Calculations on beta-Y2Si2O7 in C2/m (+1.5% biaxial strain in the (100) plane) with DFT-PBEsol yield an average volume per atom of 13.2 Å³ per atom. In experiments on unstrained Y2Si2O7 (C2/m), the volume is 12.91 Å³/atom (100 K, diffraction).

With MACE-MPA-0 (machine-learned potential), we obtain for K3NaS4O10 in Pm (remark: doubtful: it relaxed to a cell whose proportions differ from the given one's by over 8%) a highest Γ-point phonon frequency of the simulation cell of 1108 cm⁻¹ and an alloy formation enthalpy from the P21/m parent compounds K2S2O5 and Na2S2O5 of 2.898 meV atom⁻¹.

With GFN1-xTB (tight binding), we obtain for Si2Ge3C in Imm2 (+1% biaxial strain in the (001) plane) (remark: without LO-TO splitting) a maximum zone-center phonon frequency (no LO-TO splitting) of 488 cm⁻¹.

With MACE-MPA-0 (machine-learned potential), we obtain for MgGa2TiO6 in R3 a lowest Γ-point phonon frequency excluding acoustic modes (imaginary reported as negative) of 137.9 cm⁻¹.

Calculations on BeS in P42/mnm (+1.5% biaxial strain in the (001) plane) with DFT-HSE06 yield a computed bandgap of 4.39 eV. In experiments on unstrained BeS (F-43m), the band gap is 5.5 eV.

With DFT-r2SCAN, we obtain for VWO5 in Amm2 a lowest Γ-point phonon frequency excluding acoustic modes (imaginary reported as negative) of -449.9 cm⁻¹.

Calculations on zircon-type HfSiO4 (-1% biaxial strain in the (100) plane) with HSE06+BSE yield an energy of the lowest optically active exciton of 6.598 eV and a n at 589 nm including e–h interaction of 2.016.

With HISS, we obtain for RuCd2 in I4/mcm a computed bandgap of 0.00 eV.

Calculations on VTaO5 in C2/c with DFT-HSE06 yield a lowest Γ-point phonon frequency excluding acoustic modes (imaginary reported as negative) of -38.99 cm⁻¹.

With DFT-r2SCAN, we obtain for PdNi4AlP in P4/mmm a phonon-limited in-plane resistivity ρab at 300 K of 14.54 μΩ cm, a phonon-limited electrical resistivity ρc at 300 K of 8.659 μΩ cm, a λe-ph of 0.100 and a mean free path of electrons at 300 K of 25.83 nm.

With r²SCAN+D3(BJ), we obtain for Sr3Bi2Se6 in R-3m an average volume per atom of 29.7 Å³ per atom.

With vdW-DF2, we obtain for AlTe in R-3m (remark: without LO-TO splitting) a maximum zone-center phonon frequency (no LO-TO splitting) of 417 cm⁻¹.